{"formula": "yttrium oxyselenide", "sg": "P-3m1", "case": "(01-11) slab", "xc": "band alignment in G0W0 (on r2SCAN's bands)", "E_vac − E_VBM at the G0W0 level [eV]": 6.18, "one-shot GW electron affinity at the most stable facet [eV]": 2.25}
{"formula": "Zr5N2", "sg": "C2/c", "case": "(310) slab", "xc": "PBEsol", "work function Φ [eV]": 3.49}
{"formula": "Ti2MoIn", "sg": "Fm-3m", "xc": "r2SCAN", "shear modulus G [GPa]": 42, "Young's modulus [GPa]": 115}
{"formula": "ZrCuSi2", "sg": "P4/nmm", "xc": "r2SCAN", "formation energy per atom [eV atom⁻¹]": -0.54}
{"formula": "Mg31Ru32BiP32", "sg": "Cm", "xc": "PBEsol", "ρ [g/cc]": 6.16, "signed distance to the hull of all other phases (positive above) [meV/atom]": 19, "DOS at the Fermi level [per eV per atom]": 0.44}
{"formula": "AuCd-type MoPt", "case": "(001) slab", "xc": "r2SCAN", "ΔE_O* (r2SCAN) [eV]": -0.70, "DFT-r2SCAN OH adsorption energy [eV]": -0.65, "r²SCAN adsorption energy difference ΔE_O − ΔE_OH [eV]": -0.06}
{"formula": "CuGa2AsTe2", "sg": "I-4m2", "xc": "r2SCAN", "bulk modulus B_0 [GPa]": 60}
{"formula": "Cs2NaGaP2", "sg": "Ibam", "xc": "HSE06", "theoretical minimum vertical gap between the valence and conduction bands [eV]": 2.19, "bandgap calculated with spin–orbit coupling (SOC) [eV]": 2.15}
{"formula": "MgCdZn2S4", "sg": "I-4", "xc": "r2SCAN+rVV10", "conduction-band density of states effective mass [m0]": 0.21, "valence-band DOS effective mass [m0]": 2.28, "closest approach in energy of the next band to the lowest conduction band in the vicinity of the CBM [eV]": 1.11, "electron effective mass in the lightest direction [m0]": 0.22, "maximum directional electron effective mass [m0]": 0.23, "energy separation between the CBM and the opposite-spin conduction band edge [eV]": 0.00}
{"formula": "MgHg2Te3", "sg": "Cc", "xc": "r2SCAN", "ρ [g/cc]": 6.42, "signed distance to the hull of all other phases (positive above) [meV/atom]": 13, "E_coh [eV atom⁻¹]": 2.05}
{"formula": "TaMoN2", "sg": "Pmmn", "case": "(012) surface", "xc": "r2SCAN", "surface energy σ [J m-2]": 1.51}
{"formula": "AlH3", "sg": "Pnnm", "xc": "HSE06", "atomic volume [Å³/atom]": 9.5, "experiment": "volume 9.52 Å³/atom (293 K, diffraction)"}